DFT results

NaLiGe2 in Imm2 | r²SCAN+D3(BJ) | density of states within about 0.2 eV of the Fermi level: 0.113 states/eV per atom
YGe₂SbTe₅ in P3m1 | r2SCAN (remark: doubtful: it includes the strain energy of another functional's geometry) | formation energy: -0.5 eV/atom
cubic ZrO2 in Fm-3m | PBEsol | volume: 11 Å³/atom; vs lab value: volume = 10.99 Å³/atom (diffraction)
Ga2AlP3 in P3m1, +2% biaxial strain in the (0001) plane | HSE06@PBE | computed smallest direct gap: 2.331 eV